Ca3SiO in Imma, #74, +1% biaxial strain parallel to (001) | DFT-PBE (remark: doubtful: the gap is so narrow that the bands may be crossed or inverted) | computed E_g 0.1 eV [experimental value: unstrained Ca3SiO (Imma): band gap = 0.87 eV (powder, diffuse reflectance)]
WReS4, atomically thin sheet | WC | mean density of states in a window of roughly ±0.2 eV centred on E_F 0.532 states/eV per atom
hcp La in P63/mmc, #194, +1.6% biaxial strain in (0001), no Poisson relaxation | DFT (LDA) | computed E_g 0.0 eV [experimental value: unstrained La (fcc, Fm-3m): band gap = 0 eV (a metal, no gap)]
Nb4BCTe2 in P-3m1 | DFT-PBEsol | average volume per atom 16 Å3/atom